Simulation summary

Task: estimate the LDA result for the (010) surface of Ge5STe4 (Cm) (8.1 Å film).
Answer: conduction band minimum below the vacuum level 4.30 eV

Task: estimate the r2SCAN result for the (100) surface of Cd2ZnS2Se (I-4m2) (6.1 Å film).
Answer: conduction band minimum below the vacuum level 3.89 eV

Q: What does revPBE+D3(BJ) give for a sheet of LaOI (P4/nmm) (1 layer)?
A: The conduction band minimum below the vacuum level is 3.03 eV.

Task: estimate the PBEsol result for a sheet of HgGeCl6.
Answer: conduction band minimum below the vacuum level 4.97 eV

Q: What does LDA give for the (11-20) surface of InGaSbAs (P3m1) (8.5 Å film)?
A: The conduction band minimum below the vacuum level is 4.10 eV.

Task: estimate the AM05 result for the (001) surface of BiSeCl (Pnma) (15.0 Å film).
Answer: conduction band minimum below the vacuum level 4.15 eV

Q: What does revPBE+D3(BJ) give for the (11-20) surface of InAlN2 (P3m1) (10.0 Å film)?
A: The conduction band minimum below the vacuum level is 4.15 eV.

Task: estimate the HSE06 result for the (11-20) surface of rhombohedral AlGa2In2Sb5 (R3m) (6.8 Å film).
Answer: conduction band minimum below the vacuum level 4.37 eV

Task: estimate the PBE+D3(BJ) result for a sheet of MoSTe (R3m) (1 layer) (remark: doubtful).
Answer: conduction band minimum below the vacuum level 3.28 eV

Q: What does HSE06@PBE give for the (010) surface of Rb4PdPtC4 (C2/m) (8.0 Å film)?
A: The conduction band minimum below the vacuum level is 1.73 eV.

Q: What does LDA give for a sheet of β-GaS (2 layers)?
A: The conduction band minimum below the vacuum level is 4.10 eV.

Q: What does HSE06@PBE give for the (100) surface of ZnSiO3 (C2/m) (5.9 Å film)?
A: The conduction band minimum below the vacuum level is 3.69 eV.

Task: estimate the LDA result for a sheet of monoclinic GaIn3Se4 (P2_1/m) (2 layers).
Answer: conduction band minimum below the vacuum level 4.66 eV

Q: What does r2SCAN give for P substituting for S in a sheet of InS (12.5% P) (remark: doubtful)?
A: The conduction band minimum below the vacuum level is 5.88 eV.

Task: estimate the LDA result for a sheet of HgGeBrCl5 (remark: doubtful).
Answer: conduction band minimum below the vacuum level 5.23 eV

Experiment gives the (10-10) surface of ZnO (P63mc) an electron affinity of 4.6 eV ((10-10) face).
Task: estimate the HSE06 result for the (10-10) surface of wurtzite ZnO (P63mc) (11.4 Å film).
Answer: conduction band minimum below the vacuum level 4.50 eV

Q: What does HSE06@PBE give for a sheet of rhombohedral SbBiSeTe2 (R3m) (3 layers) (remark: doubtful)?
A: The conduction band minimum below the vacuum level is 4.33 eV.

Q: What does r2SCAN give for the (110) surface of zinc-blende HgSe (F-43m) (4.3 Å film)?
A: The conduction band minimum below the vacuum level is 4.18 eV.

Task: estimate the PBE result for the (001) surface of rock salt ScN (13.6 Å film).
Answer: conduction band minimum below the vacuum level 3.56 eV

Q: What does PBE give for the (0001) surface of beta-Sn3N4 (6.9 Å film)?
A: The conduction band minimum below the vacuum level is 5.53 eV.

Q: What does HSEsol give for the (111) surface of Si (6.3 Å film, hydrogen-capped)?
A: The conduction band minimum below the vacuum level is 3.31 eV.

Q: What does WC give for the (11-20) surface of rhombohedral GaInPAs (R3m) (8.1 Å film)?
A: The conduction band minimum below the vacuum level is 3.82 eV.

Task: estimate the r2SCAN+D3(BJ)-ATM result for a sheet of monoclinic Ga2AlLi3S6 (C2) (2 layers).
Answer: conduction band minimum below the vacuum level 4.32 eV

Task: estimate the HSE06@PBE result for a sheet of monoclinic MoSSe (Cm) (2 layers) (remark: doubtful).
Answer: conduction band minimum below the vacuum level 3.34 eV